We ran r2SCAN meta-GGA on monoclinic Ti3WO8 (P2) and found that its density is 5.947 g/cm³, its mean distance to the nearest neighbour is 1.921 Å, its lattice constant a is 4.584 Å, its lattice constant b is 5.562 Å, its lattice constant c is 4.988 Å and its β of the conventional cell is 90.53 °.
We ran r²SCAN+D3(BJ) on monoclinic NbW2SSe5 (Cm) and found that its density is 7.981 g/cm³, its mean distance to the nearest neighbour is 2.494 Å, its lattice constant a is 17.36 Å, its lattice constant b is 3.341 Å, its lattice constant c is 6.645 Å and its β of the conventional cell is 106.7 °.
We ran DFT (PBEsol) on monoclinic ZnSnBiSb (Cc) and found that its density is 6.614 g/cm³, its mean distance to the nearest neighbour is 2.687 Å, its lattice constant a is 8.987 Å, its lattice constant b is 8.992 Å, its lattice constant c is 7.806 Å and its β of the conventional cell is 124.9 °.
We ran r2SCAN meta-GGA on tetragonal Rh2Ag3AuZn6 (I4mm) and found that its density is 10.46 g/cm³, its mean distance to the nearest neighbour is 2.649 Å, its lattice constant a is 4.228 Å, its lattice constant c is 19.87 Å, its mean distance from Au to its 14 nearest neighbours is 2.905 Å and its mean distance from Ag to its 14 nearest neighbours is 2.906 Å.
When orthorhombic TaV2Pt (Ama2) is calculated with DFT (PBEsol), the density is 13.45 g/cm³, the mean distance to the nearest neighbour is 2.516 Å, the lattice constant a is 4.870 Å, the lattice constant b is 6.985 Å, the lattice constant c is 6.937 Å and the mean distance from V to its 14 nearest neighbours is 2.847 Å.
When trigonal Hf2ZrRu9C3 (P-3m1) is calculated with r2SCAN meta-GGA, the density is 11.49 g/cm³, the mean distance to the nearest neighbour is 2.199 Å, the lattice constant a is 5.747 Å, the lattice constant c is 7.043 Å, the mean distance from Hf to its 12 nearest neighbours is 2.872 Å and the mean distance from Zr to its 12 nearest neighbours is 2.878 Å.
When orthorhombic YLuNi2In4 (Amm2) is calculated with r2SCAN meta-GGA, the density is 8.631 g/cm³, the mean distance to the nearest neighbour is 2.708 Å, the lattice constant a is 7.310 Å, the lattice constant b is 4.276 Å, the lattice constant c is 10.35 Å and the mean distance from Y to its 13 nearest neighbours is 3.235 Å.
When orthorhombic La2Cu4AsP2 (C222_1) is calculated with r2SCAN meta-GGA, the density is 6.719 g/cm³, the mean distance to the nearest neighbour is 2.520 Å, the lattice constant a is 5.770 Å, the lattice constant b is 19.86 Å, the lattice constant c is 5.771 Å and the mean distance from P to its 4 nearest neighbours is 2.385 Å.
We ran r2SCAN meta-GGA on monoclinic Pb4Cd2TeSe5 (C2) and found that its density is 7.712 g/cm³, its mean distance to the nearest neighbour is 2.911 Å, its lattice constant a is 7.524 Å, its lattice constant b is 12.86 Å, its lattice constant c is 7.513 Å and its β of the conventional cell is 111.0 °.
When Hf4Zn2In5 (P2/m) is calculated with r2SCAN meta-GGA, the density is 10.52 g/cm³, the mean distance to the nearest neighbour is 2.799 Å, the lattice constant a is 7.495 Å, the lattice constant b is 3.148 Å, the lattice constant c is 9.526 Å and the β of the conventional cell is 94.81 °.
We ran r2SCAN meta-GGA on orthorhombic Al8N2P4SbAs (Amm2) and found that its density is 3.167 g/cm³, its mean distance to the nearest neighbour is 2.165 Å, its lattice constant a is 7.645 Å, its lattice constant b is 7.465 Å, its lattice constant c is 10.37 Å and its mean distance from As to its 4 nearest neighbours is 2.456 Å.
We ran r2SCAN meta-GGA on BaAu3Si (P4/nmm) and found that its density is 11.02 g/cm³, its mean distance to the nearest neighbour is 2.668 Å and its mean distance from Si to its 5 nearest neighbours is 2.515 Å.
We ran r2SCAN meta-GGA on monoclinic Nb4Pd9Pt3 (Cm) and found that its density is 12.90 g/cm³, its mean distance to the nearest neighbour is 2.752 Å, its lattice constant a is 9.736 Å, its lattice constant b is 9.146 Å, its lattice constant c is 7.368 Å and its β of the conventional cell is 131.3 °.
When Ca4H2F2BrCl3 (Fmm2) is calculated with r²SCAN+D3(BJ), the density is 3.095 g/cm³, the mean distance to the nearest neighbour is 2.520 Å, the lattice constant a is 7.658 Å, the lattice constant b is 7.671 Å, the lattice constant c is 14.12 Å and the mean distance from Br to its 8 nearest neighbours is 3.088 Å.
When MgPb7Se7S (Cm) is calculated with r2SCAN meta-GGA, the density is 7.612 g/cm³, the mean distance to the nearest neighbour is 2.933 Å, the lattice constant a is 28.09 Å, the lattice constant b is 4.286 Å, the lattice constant c is 7.487 Å and the β of the conventional cell is 94.76 °.
We ran DFT (PBEsol) on monoclinic UMo2O6 (C2/m) and found that its density is 7.665 g/cm³, its mean distance to the nearest neighbour is 1.996 Å, its lattice constant a is 9.763 Å, its lattice constant b is 3.703 Å, its lattice constant c is 7.395 Å and its β of the conventional cell is 121.5 °.
We ran r2SCAN meta-GGA on tetragonal Rb2PdH4 (P4_2/mnm) and found that its density is 3.177 g/cm³, its mean distance to the nearest neighbour is 2.027 Å, its lattice constant a is 5.863 Å, its lattice constant c is 8.557 Å and its mean distance from Rb to its 8 nearest neighbours is 2.990 Å. As measured, it has a = 5.827, c = 8.495 Å (diffraction).
We ran DFT (PBEsol) on orthorhombic Ni5AuInCo (Immm) and found that its density is 11.13 g/cm³, its mean distance to the nearest neighbour is 2.579 Å, its mean distance from In to its 12 nearest neighbours is 2.599 Å and its mean distance from Co to its 12 nearest neighbours is 2.599 Å.
When CuAg4Al4 (I4/mmm) is calculated with r2SCAN meta-GGA, the density is 7.076 g/cm³, the mean distance to the nearest neighbour is 2.799 Å, the lattice constant a is 8.482 Å, the lattice constant c is 3.934 Å, the mean distance from Cu to its 12 nearest neighbours is 2.805 Å and the mean distance from Ag to its 12 nearest neighbours is 2.810 Å.
When monoclinic Mg3HfMn2N6 (C2/m) is calculated with r2SCAN meta-GGA (remark: not the ground state), the density is 6.290 g/cm³, the mean distance to the nearest neighbour is 2.076 Å, the lattice constant a is 5.205 Å, the lattice constant b is 9.026 Å, the lattice constant c is 5.293 Å and the β of the conventional cell is 109.0 °.
We ran HSE06 hybrid DFT on trigonal La3AlGa4SnO14 (P3) and found that its density is 5.815 g/cm³, its mean distance to the nearest neighbour is 1.904 Å, its lattice constant a is 8.265 Å, its lattice constant c is 5.142 Å, its mean distance from Ga to its 4 nearest neighbours is 1.850 Å and its mean distance from Al to its 4 nearest neighbours is 1.757 Å.
We ran r2SCAN meta-GGA on monoclinic Sc6Bi2Se11S (Pm) and found that its density is 5.482 g/cm³, its mean distance to the nearest neighbour is 2.707 Å, its lattice constant a is 11.32 Å, its lattice constant b is 3.979 Å, its lattice constant c is 11.34 Å and its β of the conventional cell is 109.6 °.
When monoclinic lutetium tungstate (C2/c) is calculated with r2SCAN meta-GGA, the density is 8.160 g/cm³, the mean distance to the nearest neighbour is 1.859 Å, the lattice constant a is 7.528 Å, the lattice constant b is 11.18 Å, the lattice constant c is 11.18 Å and the mean distance from Lu to its 8 nearest neighbours is 2.326 Å.
We ran r²SCAN+D3(BJ) on B1 cadmium monoxide and found that its density is 8.182 g/cm³, its mean distance to the nearest neighbour is 2.353 Å and its mean distance from Cd to its 2 nearest neighbours is 2.353 Å. In experiments on it, the density is 8.15 g/cm³ (rock-salt).